{"formula": "matlockite-type BaHCl", "case": "(100)-oriented surface, 6.5 Å thin film", "xc": "HSE06@PBE", "CBM depth below vacuum [eV]": 1.03}
{"formula": "MgCd2Zn3O6", "case": "(10-10) slab, t_film ≈ 10 Å, surface ∥ parent {11-20}_hex", "xc": "r2SCAN", "CBM depth below vacuum [eV]": 4.47}
{"formula": "CdO", "sg": "No. 225", "case": "(001)-oriented surface, 14.1 Å thin film", "xc": "r2SCAN", "CBM depth below vacuum [eV]": 4.74}
{"formula": "ordered Ga0.2Al0.8P0.2Sb0.8", "sg": "No. 160", "case": "(11-20)-oriented surface, 8.5 Å thin film", "xc": "PBEsol", "CBM depth below vacuum [eV]": 4.24}
{"formula": "alpha-ThSiO4", "case": "(100)-oriented surface, 10.7 Å thin film", "xc": "r2SCAN", "CBM depth below vacuum [eV]": 2.22}
{"formula": "Sb2S3", "case": "free-standing 2D crystal", "xc": "HSE06+D3(BJ)", "CBM depth below vacuum [eV]": 4.09}
{"formula": "Ga2O3", "case": "(100) slab, ~12 Å thick", "xc": "SCAN", "CBM depth below vacuum [eV]": 4.88}
{"formula": "hexagonal GaTe", "sg": "P63/mmc", "case": "sheet, 1 layer", "xc": "PBE+D3(BJ)", "CBM depth below vacuum [eV]": 3.79}
{"formula": "Ca2PbO4", "sg": "No. 55", "case": "(010)-oriented surface, 19.8 Å thin film", "xc": "PBE", "CBM depth below vacuum [eV]": 3.59}
{"formula": "ordered AlP0.5Sb0.5", "sg": "No. 160", "case": "(11-20)-oriented surface, 10.3 Å thin film", "xc": "r²SCAN+D3(BJ)", "CBM depth below vacuum [eV]": 4.44}
{"formula": "ordered MoTe1.75Se0.25", "case": "free-standing 2D crystal", "xc": "PBE", "remark": "doubtful", "CBM depth below vacuum [eV]": 3.88}
{"formula": "Re3S4Cl", "sg": "No. 2", "case": "free-standing 2D crystal, 1-layer-thick film", "xc": "LDA", "CBM depth below vacuum [eV]": 5.49}
{"formula": "rutile (TiO2)", "case": "(101)-oriented surface, 9.9 Å thin film", "xc": "PBEsol", "CBM depth below vacuum [eV]": 4.61, "observed": "TiO2 (rutile, P42/mnm): electron affinity = 4 eV"}
{"formula": "Cd2ZnSeTe2", "sg": "No. 44", "case": "(010)-oriented surface, 10.9 Å thin film", "xc": "LDA", "CBM depth below vacuum [eV]": 4.29}
{"formula": "Ga2AlSbAs2", "sg": "P3m1", "case": "(11-20) surface, 8.2 Å film", "xc": "r2SCAN", "CBM depth below vacuum [eV]": 3.98}
{"formula": "Ga2AlPAs2", "sg": "No. 156", "case": "(11-20)-oriented surface, 8.0 Å thin film", "xc": "r2SCAN", "CBM depth below vacuum [eV]": 4.03}
{"formula": "w-InN", "case": "(11-20)-oriented surface, 7.1 Å thin film", "xc": "HSE06+D3(BJ)", "CBM depth below vacuum [eV]": 4.70, "observed": "InN (P63mc): electron affinity = 5.8 eV (approximate value)"}
{"formula": "CdI2-type HfSe2", "case": "free-standing 2D crystal, 1-layer-thick film", "xc": "optB88-vdW", "CBM depth below vacuum [eV]": 5.13}
{"formula": "ordered Cd0.6Zn0.4S0.6Se0.4", "sg": "No. 160", "case": "(11-20)-oriented surface, 6.1 Å thin film", "xc": "PBEsol", "CBM depth below vacuum [eV]": 4.01}
{"formula": "Sb2SeTe2", "sg": "R3m", "case": "sheet, 2 layers", "xc": "rev-vdW-DF2", "remark": "doubtful", "CBM depth below vacuum [eV]": 4.38}
{"formula": "WS2", "sg": "No. 194", "case": "free-standing 2D crystal, N = 4 layers", "xc": "HSE06@PBE", "CBM depth below vacuum [eV]": 3.74, "observed": "WS2 (R3m): electron affinity = 3.62 eV (film, 1 layer, inverse photoemission with UPS)"}
{"formula": "LaSO", "sg": "No. 64", "case": "(110)-oriented surface, 13.4 Å thin film", "xc": "r2SCAN", "CBM depth below vacuum [eV]": 1.63}
{"formula": "ordered Mg0.25Zn0.75O", "sg": "No. 156", "case": "(11-20)-oriented surface, 6.5 Å thin film", "xc": "HSE06@PBE", "CBM depth below vacuum [eV]": 3.85}
{"formula": "BiTaTe4", "sg": "Pmn21", "case": "(100) surface, 5.8 Å film", "xc": "PBE", "CBM depth below vacuum [eV]": 4.42}